Calculated properties

Calculations on In<sub>3</sub>AlGa<sub>2</sub>P<sub>5</sub>Bi in Cm with r2SCAN+SOC (remark: doubtful: it includes the strain energy of another functional's geometry) yield an energy relative to the composition-weighted average of In<sub>3</sub>Al<sub>3</sub>P<sub>5</sub>Bi and In<sub>3</sub>Ga<sub>3</sub>P<sub>5</sub>Bi in their Cm forms of -10.56 meV/atom. Calculations on CsCl-type RhMg in Pm-3m with SCAN yield an average volume per atom of 14.6 A^3/atom. In experiments on RhMg (Pm-3m), the volume is 14.88 Å³/atom (diffraction). With DFT-HSE06, we obtain for BaSrTa2N2O4 in I4mm a computed band gap of 2.66 eV. As measured, BaSrTa2N2O4 (alloy, Pm-3m) has a band gap of 1.95 eV (diffuse reflectance). Calculations on NbW3VC5 in P3m1 with DFT (LDA) (remark: doubtful: it includes the strain energy of another functional's geometry) yield a ΔH<sub>f</sub> of -0.21 eV/atom. With DFT-r2SCAN, we obtain for Cs2SbOF5 in I4mm a lowest optical-branch frequency at the BZ center (negative for an imaginary mode) of 44.28 1/cm, a direction-averaged optical dielectric constant of 2.116, a direction-averaged n(0) of 1.455 and a birefringence Δn (n<sub>e</sub> − n<sub>o</sub>) of 0.012. With rSCAN, we obtain for Ba2CaSnTe4 in P2/m (remark: doubtful) a directionally averaged hole effective mass (harmonic mean) of 0.635 m_0. With AM05, we obtain for Li3Al in Fm-3m a computed band gap of 0.00 eV. With DFT-r2SCAN, we obtain for Nb6PtAu in Pm-3 an average volume per atom of 17.5 A^3/atom.